Calculations on C11H13NO3 in #2 with r2SCAN+rVV10 yield a mean Bader basin volume V_Bader of C of 9.0 Å^3, a mean Bader basin volume V_Bader of H of 5.7 Å^3, a mean Bader basin volume V_Bader of O of 17.2 Å^3 and a mean Bader basin volume V_Bader of N of 14.1 Å^3. Calculations on PtIrMg2 in #123 with r²SCAN yield a hyperbolic window width of 0.00 eV and an interband ε_2 averaged over 800–2500 nm of 29. With r²SCAN, we obtain for SrNiPdZn in R3m a formation energy from the elements of -0.37 eV/atom. With HSE06, we obtain for AgK2CsO in #123 a calculated smallest direct band-gap energy E_g,dir of 1.10 eV, a calculated band gap with SOC of 0.89 eV and a calculated lowest direct bandgap including spin-orbit interaction of 1.09 eV. With r²SCAN, we obtain for BaSrGa2 in Amm2 a mean Bader basin volume V_Bader of Ba of 33.5 Å^3, a mean Bader basin volume V_Bader of Sr of 24.9 Å^3 and a mean Bader basin volume V_Bader of Ga of 38.2 Å^3. With r2SCAN+rVV10, we obtain for wurtzite gallium(III) antimonide in #186 a calculated electronic band gap of 0.42 eV. In the lab, GaSb (P63mc) shows a band gap of 0.84 eV (nanostructure, monochromated valence EELS onset). Calculations on FeMnBiSrO6 in #146 with r2SCAN+U yield a bulk modulus B of 155 GPa. With r²SCAN, we obtain for BaCa3Ga2 in Cmmm a plasma energy of 2.55 eV, a root mean square (RMS) electron velocity on the Fermi surface of 3.43 ×10⁵ m/s, a bulk resistivity × electron mean free path of 29.5 ×10⁻¹⁶ Ω m², a lowest free-carrier plasma energy of 1.44 eV, a highest plasma frequency ω_p in any direction of 3.64 eV and a ρ_0λ along the best axis of 17.9 ×10⁻¹⁶ Ω m². Calculations on C15 Fe2Ti with r²SCAN yield a C_abs/V of a small sphere in water (400–700 nm) of 13 μm²/μm³ and a C_abs/V of a small sphere in water (700–1350 nm) of 3.3 μm²/μm³. With r2SCAN+rVV10, we obtain for C9H10NO12Pr in #2 a per-atom electron population of the occupied N(2p) states of 3.3, a DOS-weighted average of E − E_VBM over occupied N 2p states of -3.62 eV, a per-atom electron population of the occupied H(1s) states of 0.4, a DOS-weighted average of E − E_VBM over occupied H 1s states of -6.50 eV, a per-atom electron population of the occupied Pr(5d) states of 1.1 and a DOS-weighted average of E − E_VBM over occupied Pr 5d states of -3.61 eV. Calculations on InPt6Pa in #123 with r²SCAN yield a formation energy from the elements of -0.81 eV/atom. Calculations on Ta4MoSe10 in Cm with r2SCAN+rVV10 yield a Pugh's ratio B/G of 1.58, a longitudinal wave speed c_L of 3.31 km s⁻¹, a v_t of 1.94 km s⁻¹, a Debye sound velocity v_D of 2.15 km s⁻¹, a Θ_D of 228 K and a minimum phonon thermal conductivity of 0.51 W m-1 K-1. With r2SCAN shifted to the HSE06 gap, we obtain for PbBa3Cl4F4 in #99 an optical absorption edge at 1 μm⁻¹ (direct transitions only) of 5.62 eV, a calculated absorption threshold measured from the band-gap energy of 0.08 eV, an optical absorption edge at 10 μm⁻¹ (direct transitions only) of 5.91 eV, an α at 589 nm (direct transitions only) of 0.00 per μm and a theoretical maximum power conversion efficiency of a 0.5 μm thick solar cell from direct absorption of 0.0 %. With r²SCAN, we obtain for Sc6Ge2SiS3 in #12 a bare intraband plasma frequency ħω_p of 2.90 eV, a smallest principal Drude plasma energy ħω_p of 2.49 eV, a lowest plasmon energy of 17.71 eV, a percentage of solar radiation absorbed by an opaque slab of 55 %, a luminous transmittance of a 10 nm thick film of 33 % and a hyperbolic window width of 0.00 eV. With r2SCAN+rVV10, we obtain for C11H11NO5Zn in #4 an average volume per atom of 9.6 Å3/atom. Calculations on chromous bromide in #12 with r2SCAN+U+rVV10 yield an average volume per atom of 26.7 Å3/atom.